Calculated properties

DFT-r2SCAN predicts that KSbO3-type La$_3$Ir$_3$O$_{11}$ has a density ρ of 9.06 g/cm^3, an energy relative to competing phases of -14 meV per atom, a cohesive energy of 5.99 eV per atom and a DOS at the Fermi level of 0.24 per eV per atom.
DFT-r2SCAN predicts that Fe3Al3Sn2 (P-1) has a theoretical band gap of 0.00 eV.
DFT-r2SCAN gives the (221) facet of A15 Nb$_3$Ir an electron work function of 3.83 eV.
r2SCAN+U+rVV10 gives wurtzite CoO (P6$_3$mc) a B$_0$ of 148 GPa. In experiments on CoO (Fm-3m), the bulk modulus is 183.9 GPa (single crystal, 303 K, single-crystal elastic constants).
r2SCAN with spin-orbit coupling gives orthorhombic HfAs$_2$ (Pnma) a r2SCAN Weyl node separation Δk for the nodes nearest E$_F$ of 0.00 Å⁻¹.
r2SCAN+rVV10 gives FeVTe3 (P21/m) a formation enthalpy of -0.30 eV per atom.
rev-vdW-DF2 gives trigonal PtThTe$_2$ (P3m1) a formation enthalpy of -0.92 eV per atom.
DFT-r2SCAN gives LaCu (Pnma) a cell volume per atom of 24.6 Å3/atom.
r2SCAN+rVV10 gives VTe (Pmmn) (no spin) a formation enthalpy of -0.27 eV per atom.
PBE0 predicts that hexagonal AgAlSiO$_4$ (P6$_3$) has a formation enthalpy of -2.41 eV per atom.
DFT-r2SCAN gives the CePd2Al2 (101) surface (P4/nmm, tetragonal) an electron work function of 3.17 eV.
an optimally tuned hybrid (PBE-based) gives CaHgZn2S4 (I-42m) an optimally tuned short-range exact-exchange fraction of 30.5 % and a Wannier spread Ω of the orbital used for tuning of 2.43 Å².
r2SCAN+DMFT at 600 K predicts that orthorhombic Ti$_2$VO$_4$ (Fdd2) has a minimum of the magnetic-ion character at the VBM and at the CBM (DMFT, 0 if gapless or if the gap is set by a wide band) of 0.00 %.
a Pourbaix diagram (r2SCAN, with tabulated energies of ions and oxides) gives orthorhombic TaMo$_7$ (Immm) (pH: 7) an aqueous decomposition free energy ΔG$_{pbx}$ at 1.23 V and pH 7 of 7.67 eV per atom, a fraction of non-O, non-H atoms dissolved or released as gas at pH 7 and 1.23 V of 86 % and a volume of oxygen-bearing solid decomposition products relative to the original volume at 1.23 V and pH 7 of 0.4.
DFT-r2SCAN gives tetragonal FeNi$_4$ (I4/m) a shear modulus μ of 94 GPa and a Young's modulus (Y) of 245 GPa.
DFT-r2SCAN predicts that the (310) surface of Mg2GeO4 (Fd-3m) has a surface energy γ of 2.00 J/m2.